[GW (G0W0@PBE)] CaF2 in Fm-3m: calculated band gap = 10.62 eV [observed: band gap 12.0 eV]
[GW (G0W0@PBE)] cubic aluminum nitride in F-43m, No. 216, uniaxial [111] strain of +0.75%: calculated band gap = 4.68 eV [observed: unstrained AlN (zincblende, F-43m): band gap 5.34 eV]